Calculated properties

Compound, Symmetry, Case, Functional, Remark, Result, lab value
TlGaSeTe, -, "As on the Te site (As_Te) in a sheet, 25% As substitution", DFT (PBEsol), -, electronic DOS in a window of about ±0.4 eV centered on the Fermi energy 0.148 states/eV per atom, -
TaNbN₂, "Pmm2, orthorhombic", "O on the N site (O_N) (next to 2 Nb and 4 Ta), 6.25% O substitution", DFT (PBEsol), -, electronic DOS in a window of about ±0.4 eV centered on the Fermi energy 0.083 states/eV per atom, -
Zr₄Mo₄S₁₅Br, "P3m1, trigonal", -, r2SCAN meta-GGA, doubtful, electronic DOS in a window of about ±0.4 eV centered on the Fermi energy 0.249 states/eV per atom, -
Hf₈C₅, "R3̄m, rhombohedral", "O on the C site (O_C) (site 3 of 3), 1 of 10 replaced", DFT (PBE), -, electronic DOS in a window of about ±0.4 eV centered on the Fermi energy 0.365 states/eV per atom, -
HgSiCSe, -, "two-dimensional structure, +1.5% in-plane biaxial strain", revPBE+D3(BJ), -, electronic DOS in a window of about ±0.4 eV centered on the Fermi energy 0.352 states/eV per atom, -
YAg₄In, "F4̄3m, cubic", -, SCAN, doubtful, electronic DOS in a window of about ±0.4 eV centered on the Fermi energy 0.104 states/eV per atom, -
Sr2SnSbP2, P4mm, -, PBE+D3(BJ), doubtful, electronic DOS in a window of about ±0.4 eV centered on the Fermi energy 0.255 states/eV per atom, -
alpha-Co, "P6₃/mmc, hexagonal", -, rVV10, -, electronic DOS in a window of about ±0.4 eV centered on the Fermi energy 1.016 states/eV per atom; spin polarisation of the electronic states near the Fermi level -42.76 %; largest on-site spin moment 1.572 μB, "ordered moment = 1.71 μB (powder, for Co)"
PtAuSn8, C2, -, r2SCAN meta-GGA, -, electronic DOS in a window of about ±0.4 eV centered on the Fermi energy 0.382 states/eV per atom, -
NiCuAl, P3m1, "neutral Cu-on-Ni antisite, 27-atom cell", RPBE, -, electronic DOS in a window of about ±0.4 eV centered on the Fermi energy 0.538 states/eV per atom, -
ZnCuRh4O8, F-43m, -, r2SCAN+rVV10, -, electronic DOS in a window of about ±0.4 eV centered on the Fermi energy 0.376 states/eV per atom, -
L10 NiCu, -, "Pt on the Ni site (Pt_Ni), 25% Pt substitution", r2SCAN+SOC, "doubtful: the average over energy may be far from the value at the Fermi level itself, and can even change the other way", electronic DOS in a window of about ±0.4 eV centered on the Fermi energy 0.976 states/eV per atom, -
ZrMoS₄, "P6̄m2, hexagonal", "neutral Zr antisite on the Mo site (Zr_Mo), 24-atom simulation cell", DFT-LDA, "doubtful: the average over energy may be far from the value at the Fermi level itself, and can even change the other way", electronic DOS in a window of about ±0.4 eV centered on the Fermi energy 0.414 states/eV per atom, -
face-centered cubic Ir, -, -, WC, -, electronic DOS in a window of about ±0.4 eV centered on the Fermi energy 0.991 states/eV per atom; unscreened plasma energy averaged over polarisation directions 10.41 eV; ρ0λ averaged over transport directions 3.747 10⁻¹⁶ Ω m², "Ir (Fm-3m): product of resistivity and mean free path = 3.8 10⁻¹⁶ Ω m² (film, 295 K, by Fuchs' model, Fuchs-Sondheimer fit of resistivity against thickness)"
AuCuSn₂, "P3̄m1, trigonal", -, DFT (PBEsol), -, electronic DOS in a window of about ±0.4 eV centered on the Fermi energy 0.344 states/eV per atom, -
LiTiO₂, "I4₁/amd, tetragonal", "neutral Li monovacancy (V_Li), 32-atom simulation cell", r2SCAN meta-GGA, -, electronic DOS in a window of about ±0.4 eV centered on the Fermi energy 0.350 states/eV per atom, -
Ta₂Nb₃N₅, "P6̄m2, hexagonal", -, vdW-DF2, -, electronic DOS in a window of about ±0.4 eV centered on the Fermi energy 0.100 states/eV per atom, -
WMoS₂Te₂, "Pm, monoclinic", -, optB88-vdW, -, electronic DOS in a window of about ±0.4 eV centered on the Fermi energy 0.304 states/eV per atom, -
ScVNi₃N₅, "Amm2, orthorhombic", -, DFT (PBEsol), -, electronic DOS in a window of about ±0.4 eV centered on the Fermi energy 0.672 states/eV per atom; alloy formation enthalpy from the P4/mmm parent compounds ScV₄N₅ and ScNi₄N₅ -72.01 meV atom⁻¹, -
TaWN₂, "Pmm2, orthorhombic", "F on the N site (F_N) (next to 4 Ta and 2 W), 6.25% F substitution", DFT (PBE), -, electronic DOS in a window of about ±0.4 eV centered on the Fermi energy 0.396 states/eV per atom, -
SrCuSb, "P6₃/mmc, hexagonal", "neutral Cu monovacancy (V_Cu), 24-atom simulation cell", r2SCAN meta-GGA, "doubtful: the average over energy may be far from the value at the Fermi level itself, and can even change the other way", electronic DOS in a window of about ±0.4 eV centered on the Fermi energy 0.160 states/eV per atom, -
CsAgF₃, "I4/mcm, tetragonal", -, DFT (PBEsol), -, electronic DOS in a window of about ±0.4 eV centered on the Fermi energy 0.247 states/eV per atom, -
Ti₂IrNiSi₂, "Pmn2₁, orthorhombic", -, r2SCAN meta-GGA, -, electronic DOS in a window of about ±0.4 eV centered on the Fermi energy 0.602 states/eV per atom, -
MoAlB MAB phase, Cmcm, "Cd substituting for Al, 1 in 10", DFT (PBE), -, electronic DOS in a window of about ±0.4 eV centered on the Fermi energy 0.223 states/eV per atom, -